First-principles data

Task: estimate the DD-r2SCANH with spin-orbit coupling result for Ga2MgN4Si (Pmn21).
Answer: computed band gap 5.19 eV

Q: What does DD-r2SCANH with spin-orbit coupling give for PZT 50/50 (R3)?
A: The computed band gap is 4.10 eV.

Task: estimate the DFT (r2SCAN) result for In3IrSc4 (Im-3m).
Answer: volume 20.5 Å³/atom

Q: What does DFT (r2SCAN) give for Al2Cu4Mg3 (C2/m)?
A: The root-mean-square Fermi velocity is 7.29 10⁵ m/s, the plasma frequency along a is 4.60 eV, the plasma frequency along b is 4.75 eV and the plasma frequency along c is 5.04 eV.

Q: What does DFT (r2SCAN) give for the (100) Pd3Se8Ta2 surface (Pbam)?
A: The surface energy is 0.18 J/m2.

Task: estimate the strained cells' levels (r2SCAN, without spin-orbit coupling) result for LaY3S6 (P21/m).
Answer: electrons' deformation potential 3.5 eV

Q: What does DFT (r2SCAN) give for Ca2RhSr (Pnma)?
A: The volume is 31.6 Å³/atom.

Q: What does DFT (r2SCAN) give for ditantalum silicide (I4/mcm)?
A: The mean linear thermal expansion at 300 K in the full quasi-harmonic approximation by r2SCAN is 5.7 10⁻⁶/K and the share of the positive part of the expansion at 300 K that modes with a negative Grüneisen parameter cancel, by r2SCAN is 0.00 %.

Q: What does DFT (r2SCAN) give for Ca3Ge3Ni (C2/m)?
A: The volume is 21.8 Å³/atom.

Q: What does DFT (r2SCAN) give for the (100) GeNb4Ni surface (P4/mcc) (spin-restricted)?
A: The surface energy is 2.50 J/m2.

Q: What does DFT (r2SCAN) give for Al2B2V3 (Cmmm)?
A: The density is 4.70 g/cm³, the energy above competing phases is 118 meV/atom, the cohesive energy is 5.35 eV/atom and the states at Fermi level is 0.53 per eV per atom.

As measured, MgGa2O4 (spinel, Fd-3m) has a density of 5.298 g/cm³ (X-ray density).
Q: What does r2SCANh give for magnesium gallate (P21/c)?
A: The computed least direct gap is 4.16 eV, the density is 4.56 g/cm³ and the energy above competing phases is 131 meV/atom.

Task: estimate the DFT (r2SCAN) result for Nb6InC4 (Cmcm).
Answer: density 8.00 g/cm³, energy above competing phases 100 meV/atom, cohesive energy 7.02 eV/atom and states at Fermi level 0.34 per eV per atom

Task: estimate the r2SCAN+U, under hydrostatic pressure result for Mg4O5V (I4/m).
Answer: bulk modulus under hydrostatic pressure 171 GPa

Task: estimate the r2SCANh result for B6GaO18ScSr6 (R-3).
Answer: static permittivity 10.1

As measured, GaS (P63/mmc) has a volume of 21.57 Å³/atom (diffraction).
Task: estimate the r2SCAN+D4 result for GaS (R-3m).
Answer: volume 21.6 Å³/atom